DFT results

[DFT-HSE06] Ba2N2Br (#15), -2.4% axial strain along [100] at fixed cross-section: calculated bandgap energy = 0.00 eV
[HISS] PtV2S2Se4 (#156): calculated bandgap energy = 0.00 eV
[r²SCAN+D3(BJ)-ATM] delafossite copper gallium oxide (#166), pressure: 10 GPa: calculated bandgap energy = 1.55 eV; vs experimental value: CuGaO2 (R-3m) at ambient pressure: band gap 2.55 eV (powder, optical absorption)
[HSE12] alpha-silver aluminate, pressure: 6 GPa: calculated bandgap energy = 3.42 eV; vs experimental value: AgAlO2 (3-layer polytype, R-3m) at ambient pressure: band gap 3.2 eV (powder, diffuse reflectance)
[DFT-PBEsol] W2Pt2TiHf (#44): calculated bandgap energy = 0.00 eV
[SCAN] AlGaIn2P3As (#8): calculated bandgap energy = 1.32 eV
[DFT-HSE06] NbTaSi3C5 (#156): calculated bandgap energy = 0.00 eV
[r²SCAN+SOC] Rh2Y2Mg (#71), pressure: 1.5 GPa: calculated bandgap energy = 0.00 eV
[DFT-HSE06] Cu2ScO4 (#88): calculated bandgap energy = 0.00 eV
[DFT-HSE06] Hg2Mg2Te3Se (#8): calculated bandgap energy = 1.27 eV
[evGW0@r²SCAN] HgCdMgSeTe2 (#1): calculated bandgap energy = 1.54 eV
[DFT-r2SCAN] cadmium aluminum selenide (CdAl2Se4) (#66): calculated bandgap energy = 0.45 eV; vs experimental value: CdAl2Se4 (I-4): band gap 3.07 eV (single crystal, 85 K, transmittance and reflectance)
[DD-r²SCANH] HfK2H6 (#189): calculated bandgap energy = 6.12 eV
[DD-RSH-CAM] Ag3LiNa2C6 (#155), under uniaxial strain of +1.5% in the [11-20] direction: calculated bandgap energy = 4.37 eV
[DFT-HSE06] SnSb2Te4 (R-3m), +1.2% biaxial strain in the (0001) plane: calculated bandgap energy = 0.48 eV
[DFT-r2SCAN] GaAlBP3 (P3m1), +1.5% biaxial strain in the (0001) plane: calculated bandgap energy = 1.25 eV
[mBEEF] Ni3RuGe2 (#99): calculated bandgap energy = 0.00 eV
[HSE12] B1 cadmium selenide, biaxial ε_∥ = +2%, (001) plane (remark: doubtful): calculated bandgap energy = 0.71 eV; vs experimental value: unstrained CdSe (phase not stated): band gap 1.67 eV (300 K, direct; zincblende and wurtzite not distinguished)
[DFT-PBEsol] hafnium silicate (HfSiO4) (#141), pressure: 5 GPa: calculated bandgap energy = 5.49 eV; vs experimental value: HfSiO4 (amorphous) at ambient pressure: band gap 6.0 eV
[DFT-HSE06] Pt2IrSc3 (#12): calculated bandgap energy = 0.00 eV
[DFT-PBEsol] Al5Ti3 (#25), fixed Cu3Al5 cell: calculated bandgap energy = 0.00 eV
[rev-vdW-DF2] Sr5CaMg2Ag4 (I4/mmm): calculated bandgap energy = 0.00 eV
[DFT (LDA)] NiAg5 (Cmmm), +1.5% biaxial strain in the (001) plane: calculated bandgap energy = 0.00 eV
[vdW-DF-cx] ThNa2As2 (#164), biaxial ε_∥ = +2.4%, (11-20) plane: calculated bandgap energy = 1.17 eV